First-principles data

Compound, Space group, System, Theory, Result, lab value
LuIn₃GaN₅, No. 160, -, hybrid DFT (HSE06), calculated min. direct gap 1.241 eV, -
InGa2BAs3P, Cm, -, DFT (r2SCAN), ρ 5.141 g/cc; nearest-neighbor distance averaged over all atoms 2.268 Å; cell parameter a 13.00 Å; b 3.885 Å; c-axis length 6.752 Å; lattice parameter β (conventional cell) 99.39 degrees, -
ordered CdSn₀.₅Si₀.₅Bi₂, No. 82, -, DFT (LDA), D(E) averaged from about 0.4 eV below to about 0.4 eV above EF 0.172 states/eV per atom; VRH shear modulus G 16.76 GPa; polycrystalline Young's modulus (Hill) 44.49 GPa; elastic stiffness c11 58.48 GPa; elastic stiffness c12 35.90 GPa; elastic stiffness c13 35.72 GPa, -
Sn3SSe2, C2/m, -, DFT (PBEsol), formation energy per atom -0.45 eV/atom, -
ordered In₀.₈Al₀.₂P, No. 119, -, DFT (PBEsol), formation energy per atom -0.27 eV/atom, -
MnCo3Ga4, P4/mmm, +1% uniaxial strain along [001], HISS, calculated band-gap energy 0.00 eV, -
ZrSi2CGe2, Imm2, -, rev-vdW-DF2, calculated band-gap energy 0.00 eV, -
33R-SiC, R3m, -1% biaxial strain in the (11-20) plane, PBEsol+D3(BJ), calculated band-gap energy 1.75 eV, "unstrained SiC (33R, R3m): band gap 3.0 eV"
Ni₂Al, No. 227, on the lattice of Ni2In, DFT (PBEsol), lowest zone-center optical phonon frequency (negative if imaginary) -50.30 cm^-1, -
Hf4GaSnN2, P-6m2, -, DFT (PBEsol), ρ(300 K) 21.7 uOhm cm, -
CaYCuS₃, No. 12, -, DFT (PBEsol), CBM effective mass 0.37 m_0, -
pyrite-type SiO2, Pa-3, at 3 GPa, hybrid DFT (HSE06), calculated min. direct gap 6.788 eV, "SiO2 (P42/mnm) at ambient pressure: optical gap 8.75 eV (single crystal, 290 K, optical absorption threshold)"